Calculated properties

Formula, Symmetry, Case, Functional, Result, measured
HgMn6Te7, I-4m2, -, DFT-PBEsol, ΔH_f 0.10 eV per atom, -
cubic O2 V1, Fm3̄m, -, PBEsol+DMFT, largest screened d-shell local moment in the paramagnetic phase 1.012 μB; max. instantaneous d moment 1.554 μB, -
2H delafossite CuAlO₂, -, "+4.5% shear, axes [11̄00] and [0001]", MN12-SX, calculated minimum direct band gap 4.060 eV, -
GeTe, Pm-3m, -, DFT (LDA), reflectivity at 589 nm 74.99 %; index of refraction n for 589 nm light 2.242; k (589 nm) 5.035; index of refraction n for 193 nm light 0.658; k (193 nm) 2.252, GeTe (R3m): refractive index = 6
trigonal B6 In2 N5 P3, P3m1, -, DFT-PBEsol, V/N 10.3 Å³ per atom, -
33R-SiC, -, external pressure of 12 GPa, PET-OMAD-S (machine-learned potential), V/N 9.8 Å³ per atom, SiC (P3m1) at ambient pressure: volume = 10.34 Å³/atom (diffraction)
LaFe2Pb, P63/mmc, -, DFT (LDA), lowest Γ-point phonon frequency excluding acoustic modes (imaginary reported as negative) -34.33 cm^-1, -
hexagonal Ba1 Mo1 Se3, P6₃/mmc, -, HSE12s, largest atomic spin magnetic moment 1.617 μB, -
C8H8I4, P21/c, on the lattice of C8H8Br4, PBEsol+D3, conduction-band effective mass 1.77 m_0, -
monoclinic P3 Ta2, C2/m, -, DFT (r2SCAN), calculated density 8.572 g/cm³; mean nearest-neighbour distance 2.445 angstrom; lattice parameter along the a axis 13.20 angstrom; lattice constant b 3.397 angstrom; length of lattice vector c 9.553 angstrom; conventional unit-cell parameter β 124.6 deg, -
trigonal Cd1 Cs1 Fe1 H6 Rb1, P3m1, using the CsRbMgFeH₆ cell parameters, DFT (r2SCAN), elastic stiffness c33 183.1 GPa; elastic stiffness c44 4.83 GPa; Poisson's ratio (Hill) 0.298, -
In1 N1, -, +1.5% (0001) biaxial strain, GFN1-xTB (tight binding), lowest Γ-point phonon frequency excluding acoustic modes (imaginary reported as negative) 67.52 cm^-1, -